Q: What does r²SCAN+U give for tetragonal RhMnO4 [P-421m]?
A: The total magnetic moment per atom is 0.00 μB/atom.

Task: estimate the r²SCAN+D4 result for monoclinic TiSe5 [P21/m].
Answer: G-modulus 13 GPa and elastic modulus 32 GPa

Q: What does DFT (PBEsol) give for rhombohedral Li2Si13C13 [R3m]?
A: The mass per unit volume is 2.97 g/cc and the decomposition energy ΔEd (compound minus competing phases) is 38 meV/atom.

Task: estimate the r²SCAN+rVV10 result for MgMoSeO6 [P21212].
Answer: calculated minimum vertical gap between the valence and conduction bands 3.67 eV

Task: estimate the r²SCAN, intrinsic part, bands filled at 300 K result for tetragonal CoTa4Si [P4/nbm] (remark: without its moments).
Answer: r2SCAN spin Hall conductivity with spin polarization parallel to the spin current 170 ħ/e S/cm and spin Hall conductivity (r2SCAN) -323 ħ/e S/cm

Task: estimate the r²SCAN, static, by perturbation theory result for triclinic Be2LiCsI3Cl3 [P1].
Answer: static powder SHG coefficient 1.63 pm/V and directional maximum of static d_SHG for like polarizations 3.20 pm/V

Task: estimate the hybrid DFT (HSE06) result for Cd2ZnSe3 [Imm2].
Answer: calculated Eg 1.71 eV
Experiment gives Cd2ZnSe3 (alloy, P63mc) a band gap of 1.99 eV (295 K, photoluminescence).

Task: estimate the r²SCAN, for the best-conducting or the mean polarisation result for triclinic Ti8Li5O16 [P1] (remark: above a zero of ε1 at 1.05 eV that is too damped to count).
Answer: lowest plasmon excitation energy (polarization-averaged or polarized along the best-conducting direction) 10.34 eV

Q: What does DFT (r2SCAN) give for HfZrCN [R3m]?
A: The mass per unit volume is 9.97 g/cc, the decomposition energy ΔEd (compound minus competing phases) is 8 meV/atom, the cohesive energy (E_coh) is 7.68 eV per atom and the density of states at the Fermi level is 0.23 per eV per atom.

Task: estimate the Boltzmann equation in PBEsol result for hexagonal La2Pb6Ca7Ge6Si3O34 [P-6] (temperature: 300).
Answer: average lattice thermal conductivity at 300 K from the Boltzmann transport equation (PBEsol) 0.94 W m⁻¹ K⁻¹, lattice thermal conductivity along the least conductive direction at 300 K (BTE, PBEsol) 0.88 W m⁻¹ K⁻¹, max/min anisotropy ratio of κ_lat at 300 K from Boltzmann transport calculations using the PBEsol functional 1.19, PBEsol-BTE average phonon linewidth normalized by frequency at 300 K 4.59 % and relative contribution of phonon coherences to the lattice thermal conductivity at 300 K (BTE, PBEsol) 46.20 %

Q: What does r²SCAN+rVV10 give for KBaSb [P63/mmc]?
A: The mass per unit volume is 4.32 g/cc and the cohesive energy (E_coh) is 3.01 eV per atom.

Q: What does DFT (PBEsol) give for tetragonal In2NbZr2Ca [P4/mmm]?
A: The K0 is 75 GPa.